Simulation summary

| crystal | symmetry | case | experiment | method | remark | result |
|---|---|---|---|---|---|---|
| ordered ZnS₀.₅Se₀.₅ | P3m1, #156 | - | - | GGA-PBEsol | - | bulk elastic modulus 71 GPa |
| LiAlCr₄S₈ | F4̄3m, #216 | - | - | MACE-MPA-0 (machine-learned potential) | without LO-TO splitting | ω_max(Γ) 397 cm-1 |
| CoPt2Ni3 | Cm | +2.4% biaxial strain in the (100) plane | - | MACE-MPA-0 (machine-learned potential) | - | volume per atom 13.0 Å^3/atom |
| In₂Ga₅P₇ | R3m, #160 | +1.5% biaxial strain in the (0001) plane | - | GFN1-xTB (tight binding) | - | volume per atom 23.8 Å^3/atom |
| NiCuAl | F4̄3m, #216 | - | - | DFT-LDA | - | volume per atom 13.4 Å^3/atom |
| TiTaNbN3 | Imm2 | +3.6% shear strain between [010] and [100] | - | GGA-PBE | - | theoretical bandgap 0.00 eV |
| GaSb | P-6m2 | - | GaSb (F-43m): density = 5.61 g/cm³ (300 K) | GGA-PBE | - | calculated density 6.570 g/cm^3; mean distance to the closest neighbouring atom 3.175 angstrom; lattice constant a 3.323 angstrom; c 5.060 angstrom; average distance from the Ga site to its 12 nearest neighbors 3.249 angstrom |
| TiMoSe₄ | P6̄m2, #187 | -0.75% uniaxial strain along [0001] | - | DFT-LDA | doubtful | density of states N(E) averaged over approximately E_F ± 0.2 eV 0.237 states/eV per atom |
| PdAgSn₈ | C222, #21 | - | - | TPSS | doubtful: it includes the strain energy of another functional's geometry | formation energy per atom -0.16 eV/atom |
| WMoS6 | P4/mmm | - | - | revTPSS | - | density of states N(E) averaged over approximately E_F ± 0.2 eV 0.638 states/eV per atom |
| Li₃Ti₈O₁₆ | P4̄m2, #115 | -1.5% uniaxial strain along [001] | - | GFN1-xTB (tight binding) | - | density of states N(E) averaged over approximately E_F ± 0.4 eV 0.436 states/eV per atom; energy difference ΔE with respect to the unstrained lattice 0.573 meV/atom; longitudinal stress in uniaxial tension (+) or compression (−) -1.397 GPa |
| MnCoP | Pnma | -1.5% biaxial strain in the (001) plane | MnCoP (Pnma): a = 5.96, b = 3.49, c = 6.717 Å (diffraction, on the paper's own axes) | GGA-PBE | - | lattice constant a 5.791 angstrom; b-axis lattice constant 3.396 angstrom; c 6.743 angstrom; calculated density 7.255 g/cm^3; mean distance to the closest neighbouring atom 2.261 angstrom; shortest center-to-vertex distance in the P coordination polyhedron 2.187 angstrom |
| cubic calcium titanate | Pm3̄m, #221 | - | CaTiO3 (Pnma): bulk modulus = 170 GPa (in situ X-ray diffraction equation of state) | BLYP | - | bulk elastic modulus 171 GPa |
| zinc-blende ZnS | - | - | band gap = 3.8 eV (zincblende, direct) | GW (G0W0@PBE) | - | theoretical minimum direct band gap 3.510 eV |
| AgInAsCl | P3m1, #156 | -1% biaxial strain in the (0001) plane | - | HSE06@PBE | - | theoretical bandgap 1.01 eV |
| manganese sulfide (MnS) | Cmc2₁, #36 | on the lattice of MnSe | unstrained MnS (α, Fm-3m): ordered moment = 5 μB (for Mn, 4.2 K) | r2SCAN0 | - | largest local spin magnetic moment μ_spin 4.525 μ_B |
| zinc metastannate (ZnSnO₃) | R32, #155 | - | - | MACE-MPA-0 (machine-learned potential) | - | volume per atom 11.8 Å^3/atom |
| SrPbSn₂O₆ | P4/mmm, #123 | - | - | GGA-PBE | - | second-order elastic constant C33 267.9 GPa; second-order elastic constant C44 78.22 GPa; polycrystalline Poisson's ratio ν (Hill average) 0.257; aggregate compressional wave velocity V_P 5.845 km/s; transverse elastic wave velocity in the polycrystal 3.345 km/s; Debye temperature from elastic wave velocities 459.8 K |
| wurtzite GaAs | P63mc | +2% biaxial strain in the (10-10) plane | GaAs (P63mc): highest zone-centre phonon = 267 cm⁻¹ (nanostructure, Raman scattering at room temperature) | PBEsol+D3 | without LO-TO splitting | ω_max(Γ) 266 cm-1 |
| BaPbHf2O6 | P4/mmm | +2.25% biaxial strain in the (110) plane | - | GGA-PBEsol | doubtful | electron effective mass 0.45 m₀ |
| Pb₄Hf₂V₂O₁₃ | Imm2, #44 | - | - | PBE+U | - | largest local spin magnetic moment μ_spin 0.000 μ_B |
| YScGaN₃ | P3m1, #156 | - | - | r²SCAN | - | volume per atom 11.8 Å^3/atom |
| CdO | Fm-3m | - | optical gap = 2.29 eV (polycrystal, direct, Burstein-shifted, electron concentration 0.9 to 1.6e20 cm-3, photocurrent quantum yield spectra) | r²SCAN | doubtful: so small a gap may close between the k-points | theoretical bandgap 0.04 eV |
| HfMo2TiO8 | P2/m | +1.5% uniaxial strain along [001], other dimensions held | - | HSE | - | total magnetic moment per atom 0.33 μB/atom |
| La2AuAgAl6 | P4mm | +2% uniaxial strain along [010] | - | GGA-PBE | - | density of states N(E) averaged over approximately E_F ± 0.2 eV 0.270 states/eV per atom |
| perovskite barium stannate | - | +2% biaxial strain in the (111) plane, other dimensions held | - | rigid-ion Morse (force field) | - | energy difference ΔE with respect to the unstrained lattice 12.37 meV/atom; mean in-plane stress σ_∥ (positive = tensile) 6.730 GPa |
| RuGeO4 | Cmmm | - | - | SevenNet-l3i5 (machine-learned potential) | - | VRH shear modulus G 85.30 GPa; Hill-averaged Young's modulus 227.1 GPa |
| Sr₂HfPbO₆ | I4/m, #87 | - | - | GGA-PBEsol | - | calculated density 7.780 g/cm^3; mean distance to the closest neighbouring atom 2.172 angstrom; lattice constant a 5.779 angstrom; c 8.398 angstrom; average distance from the Pb site to its 6 nearest neighbors 2.155 angstrom |
| cubic lanthanum aluminate | - | -4.5% uniaxial strain along [111] | unstrained LaAlO3 (Pm-3m): volume = 11.08 Å³/atom (diffraction) | GGA-PBE | - | volume per atom 10.8 Å^3/atom |
| In₂GaAlN₄ | Cm, #8 | +1.5% uniaxial strain along [100] | - | GGA-PBEsol | - | lattice constant a 11.30 angstrom; b-axis lattice constant 3.320 angstrom; c 5.727 angstrom; calculated density 6.012 g/cm^3; mean distance to the closest neighbouring atom 1.970 angstrom; shortest center-to-vertex distance in the Al coordination polyhedron 1.874 angstrom |
| HfTi6N7 | C2/m | -2.4% uniaxial strain along [001] | - | GFN1-xTB (tight binding) | - | volume per atom 9.2 Å^3/atom |
| diamond (carbon) | - | -2% biaxial strain in the (001) plane | unstrained C (diamond, Fd-3m): electron mass = 0.386 m_e (single crystal, conductivity, time-resolved cyclotron resonance) | r²SCAN | - | electron effective mass 0.37 m₀ |